Simulation summary

1. Ba5Ta4O15 (P-3m1): HSE06 hybrid DFT calculated minimum vertical gap between the valence and conduction bands 4.54 eV
2. RbYMnWO6 (P21, #4): r2SCAN+U formation enthalpy -2.67 eV atom⁻¹
3. Cu2SnO3 (Cmc21, #36): r2SCAN meta-GGA calculated density 5.86 g/cc, energy above the convex hull of competing phases 317 meV/atom, cohesive energy per atom 4.14 eV atom⁻¹
4. Ba2Zn6Ge3 (P-62m, #189): r2SCAN with the coupling to phonons linear specific heat coefficient γel (r2SCAN, incl. any SOC correction) 9.41 mJ/(mol K²)
5. Tl2P2S6 (Immm), (110) surface: r2SCAN+rVV10 specific surface energy 0.19 J/m²
6. Cu2CdGeTe2S2 (Pmn21, #31), temperature: 600, bands: hse06, doping: 19: r2SCAN's bands fitted to HSE06's (with spin-orbit coupling) signed HSE06+SOC energy gap of the underlying bands (negative = overlap) 1.48 eV
7. Rb5AsS4Br2 (Amm2, #38): HSE06 hybrid DFT calculated minimum vertical gap between the valence and conduction bands 3.44 eV
8. FeRh2Se4 (C2/m, #12): r2SCAN meta-GGA calculated energy gap 0.07 eV
9. MgAl (P4/mmm): r2SCAN meta-GGA formation enthalpy 0.01 eV atom⁻¹
10. Al2HfO5 (Cmcm), (011) surface: r2SCAN meta-GGA specific surface energy 1.07 J/m²
11. T2-MgAl2C2 (P-3m1): r2SCAN+rVV10 formation enthalpy -0.20 eV atom⁻¹
12. Zn2HfO4 (C2/m): B3LYP formation enthalpy -2.54 eV atom⁻¹
13. Sc3GeAs2 (Immm), start: r²SCAN: G₀W₀@r2SCAN excited-electron lifetime at 2 eV from one-shot GW 13.7 fs, single-shot GW inelastic MFP of excited electrons at 2 eV 6.7 nm, G0W0 hole lifetime at 2 eV 5.4 fs, hole IMFP at 2 eV (G0W0) 1.8 nm, single-shot GW inelastic MFP of excited electrons at 5 eV 1.4 nm
14. NaBa3Ru2O9(10-14) surface (P63/mmc, #194): r2SCAN meta-GGA specific surface energy 0.74 J/m²
15. Hf3MoN6 (Cmc21, #36): G₀W₀@r2SCAN (with r2SCAN's spin-orbit coupling added) calculated min. direct gap (G0W0, incl. SOC) 2.75 eV, calculated difference between the direct and fundamental band gaps (G0W0+SOC) 0.28 eV
16. YAlO3 (Pnma): r2SCAN meta-GGA phonon thermal conductivity κph in the direction where it is highest, from the Boltzmann equation with r2SCAN at 300 K 12.37 W m-1 K-1
17. permingeatite (Cu3SbSe4): r2SCAN+rVV10 G-modulus 23 GPa, Young's modulus of elasticity 63 GPa; vs measured: shear modulus = 19 GPa (298 K), Young's modulus = 53 GPa (298 K)
18. Zn2GeS4 (I-42m, #121): a photodiode's simulation (drift-diffusion, with HSE06's gap and AMSET on r2SCAN's bands) bandwidth-efficiency product (BEP) 0.00 GHz, QE at 580 nm 0.00 %
19. NaMnSb (P4/nmm, #129): r2SCAN meta-GGA formation enthalpy -0.52 eV atom⁻¹
20. InSn4Te5 (I4/m, #87): r2SCAN meta-GGA calculated density 6.39 g/cc, cohesive energy per atom 2.96 eV atom⁻¹, N(EF) 0.262 per eV per atom
21. Cd4ZnTe5 (R3m, #160): HSE06 hybrid DFT calculated energy gap 1.53 eV; vs measured: Cd4ZnTe5 (alloy, F-43m): band gap = 1.57 eV (300 K, optical transmission cut-on)
22. dysprosium aluminate (Pnma, #62): HSE06 hybrid DFT (remark: 4f levels left out) calculated minimum vertical gap between the valence and conduction bands 7.45 eV, calculated band gap in the presence of spin-orbit coupling 7.39 eV
23. double perovskite Ba2NiMoO6, temperature: 300: Boltzmann equation in r2SCAN+U (remark: without scattering by spins) orientation-averaged phonon thermal conductivity at T = 300 K from r²SCAN+U Boltzmann transport calculations 6.61 W m-1 K-1, lattice thermal conductivity along the least conductive direction at 300 K (BTE, r2SCAN+U) 6.61 W m-1 K-1, ratio of maximum to minimum directional lattice thermal conductivity at 300 K from the Boltzmann transport equation with r2SCAN+U 1.00
24. SrSn3S4 (Pm, #6): HSEsol calculated energy gap 0.96 eV
25. Ca2NdNbO6 (Pc, #7): r2SCAN meta-GGA G-modulus 68 GPa, Young's modulus of elasticity 176 GPa
26. Sr2N (R-3m): phonons alone in r2SCAN, at 300 K electron λ_mfp (300 K, r2SCAN, any SOC correction applied) 44.8 nm, ρph(300 K) from r2SCAN with any SOC correction 8.43 μΩ-cm
27. BaIrIn4 (Pmma), (001) surface: r2SCAN meta-GGA specific surface energy 0.66 J/m²
28. ZnSeO3·H2O (P21/c, #14): phonons at Γ and the response to a field (r2SCAN) static dielectric constant used in AMSET 6.7, effective polar optical phonon energy ħω_po 53 meV
29. Cd3BeSe4(103) surface (I-42m, #121): r2SCAN meta-GGA specific surface energy 0.54 J/m²
30. Pd7InAs2 (I4/mmm, #139): r2SCAN meta-GGA volume 16.4 A^3/atom
31. Al5Sb3Te3 (Cm, #8): r2SCAN meta-GGA calculated density 4.34 g/cc, energy above the convex hull of competing phases 23 meV/atom, cohesive energy per atom 3.33 eV atom⁻¹
32. Pt5Ga3 (Cmmm, #65): r2SCAN meta-GGA formation enthalpy -0.59 eV atom⁻¹